Simulation summary

Task: estimate the r2SCAN result for FeLi6H8 [Fm-3m].
Answer: computed band gap 1.3 eV

Q: What does HSE06 give for LiCN (lithium cyanide) [Pnma]?
A: The computed band gap is 7.3 eV.

Q: What does r2SCAN+U give for ZnMoO4 [P2/c]?
A: The computed band gap is 2.6 eV.
Measurements on it find a band gap of 3.22 eV (wolframite).

Q: What does r2SCAN give for CsCO2N4 [P-1]?
A: The computed band gap is 1.7 eV.

Task: estimate the HSE06 result for MnCd4Te5 [I-4].
Answer: computed band gap 1.9 eV
Experimentally, Cd0.8Mn0.2Te (alloy, F-43m) has a band gap of 1.9 eV (0 K, band-edge photoluminescence).

Q: What does HSE06 give for YTlSe2 [R-3m]?
A: The computed band gap is 1.8 eV.

Q: What does r2SCAN give for In3CuSb2Te2 [P-4m2]?
A: The computed band gap is 0.1 eV.

Task: estimate the HSE06 result for ordered MgTe0.75Se0.25 [Pmn21].
Answer: computed band gap 3.3 eV

Task: estimate the r2SCAN+rVV10 result for InSiS3 [I4/m].
Answer: computed band gap 2.1 eV

Q: What does HSE06 give for Pb5Bi2S8 [Cmcm]?
A: The computed band gap is 1.0 eV.

Q: What does HSE06 give for K2PO3F [Pnma]?
A: The computed band gap is 6.4 eV.

Task: estimate the r2SCAN result for TlCsSe2 [C2/c].
Answer: computed band gap 1.7 eV

Q: What does HSE06 give for triclinic CaSi2O5?
A: The computed band gap is 6.9 eV.

Q: What does HSE06 give for Sb2TeSe2 [R-3m]?
A: The computed band gap is 0.7 eV.

Task: estimate the HSE06 result for GaCu2BSe4 [I-4].
Answer: computed band gap 2.1 eV

Task: estimate the DD-r2SCANH with spin-orbit coupling result for PdSe2I6 [P-1].
Answer: computed band gap 0.9 eV

Task: estimate the HSE06 result for WZrO4 [I41/amd].
Answer: computed band gap 2.7 eV

Task: estimate the HSE06 result for ZrCoBi [F-43m].
Answer: computed band gap 1.3 eV

Task: estimate the r2SCAN result for CoV [I41/amd].
Answer: computed band gap 0.0 eV

Task: estimate the HSE06 result for CoLa2Ba2Te2O12 [R-3].
Answer: computed band gap 3.9 eV

Q: What does HSE06 give for PbRuF6 [P-1]?
A: The computed band gap is 2.2 eV.

Task: estimate the HSE06 result for Mn8MgSi10O30 [P1].
Answer: computed band gap 2.0 eV

Task: estimate the HSE06 result for rhombohedral tricalcium silicate.
Answer: computed band gap 4.8 eV

Q: What does HSE06 give for VCaNaO4 [Cmcm]?
A: The computed band gap is 5.3 eV.